Li2BiCuI6 in R3, No. 146; HSE; calculated smallest direct gap: 3.17 eV
cubic Mg2Ge; HSE; calculated smallest direct gap: 1.75 eV [experiment: smallest direct gap = 1.6 eV (fluorite, Γ15 to Γ1 transition, from optical spectra)]
LiBiS2 in I41/amd, No. 141; HSE; calculated smallest direct gap: 1.19 eV
monoclinic AlNbO4; HSE; calculated smallest direct gap: 5.35 eV
TlVO2(SeO3) in Pna21, No. 33; r²SCAN; calculated smallest direct gap: 2.60 eV
Ba2SrWO6 in P21/c, No. 14; HSE; calculated smallest direct gap: 4.48 eV
BiTaO4 in P2/c; HSE; calculated smallest direct gap: 3.98 eV [experiment: BiTaO4 (P-1): band gap = 3.06 eV (powder, UV-vis diffuse reflectance)]
Cs2AgCoF6 in Fm-3m; HSE; calculated smallest direct gap: 4.51 eV
RbKSe in P4/nmm, No. 129; HSE; calculated smallest direct gap: 2.83 eV
Na6YBi3 in Immm, No. 71; HSE; calculated smallest direct gap: 0.25 eV
wollastonite-1A (CaSiO3); HSE; calculated smallest direct gap: 6.81 eV; density: 2.89 g/cm^3 [experiment: density = 2.92 g/cm³ (wollastonite (triclinic), 293 K)]
TlI3 in R-3m, No. 166; HSE; calculated smallest direct gap: 2.01 eV